Computed values

formula & space group & system & method & atomic volume [Å³/atom] & measured \\
\hline
orthorhombic W₂RuNi & Pmm2 & - & HSE06 & 13.8 & - \\
orthorhombic BaSr₂O₃ & Immm & - & Hartree-Fock+SOC & 19.3 & - \\
rhombohedral BaGeF₆ & R3̄ & - & HSE06 & 18.5 & BaGeF6 (R-3m): volume 13.63 Å³/atom (diffraction) \\
Sn3CSi6 & Cm & - & PET-OMAD-S (machine-learned potential) & 21.5 & - \\
monoclinic Ta₂CrMn₂Co & C2/m & - & HSE06 & 12.8 & - \\
rhombohedral Hg₂Zn₃S₃Se₂ & R3m & - & AM05 & 23.5 & - \\
TiPtS2Se2 & P-3m1 & at 6 GPa & r2SCAN+D3(BJ)+SOC & 18.1 & - \\
BaCu2Ni & R3m & - & OFR2 & 20.0 & - \\
rhombohedral CdGaAsSe & R3m & - & PET-OMat-S (machine-learned potential) & 26.6 & - \\
cubic Ti₃TaC & Pm3̄m & - & MACE-MPA-0 (machine-learned potential) & 14.7 & - \\
orthorhombic ZnGeO₃ & Amm2 & - & rigid-ion Morse (force field) & 14.0 & - \\
cubic BeCuP & F4̄3m & - & HSE06 & 12.7 & - \\